Computed values

Crystal; Symmetry; Case; Functional; Remark; Result; measured
TlPS3; Immm; -; rSCAN; -; average volume per atom 25.4 Å3/atom; volume = 24.65 Å³/atom (diffraction)
MgZnGa; I4mm; -; DFT-r2SCAN; -; density of states within about 0.2 eV of the Fermi energy 0.368 states/eV per atom; -
C6H12N2O4; P-1; at 4 GPa; PBEsol+D3; -; calculated minimum vertical band gap 3.116 eV; -
Sn₂Ge₅Te₇; R3̄m; -2% [0001] uniaxial strain; DFT-PBEsol; -; average volume per atom 27.0 Å3/atom; -
K₂ThCu₂S₄; C2/m; -; PET-OMat-S (machine-learned potential); -; average volume per atom 23.4 Å3/atom; -
LaIrC₂; P4₁; -; PET-OMat-S (machine-learned potential); -; "stiffness matrix element C44 36.14 GPa; Poisson's ratio (Hill) 0.358; polycrystalline longitudinal sound velocity 4.768 km s⁻¹; polycrystalline transverse sound velocity 2.244 km s⁻¹; elastic Debye temperature θD 302.2 K"; -
AuInS2; P42/m; -; DFT-PBEsol; doubtful: it relaxed to a cell whose proportions differ from the given one's by over 8%; average volume per atom 28.8 Å3/atom; -
TiZr₂Ru₄Ge₂Si₂; Immm; -; r2SCAN-L; -; density of states within about 0.4 eV of the Fermi energy 0.664 states/eV per atom; -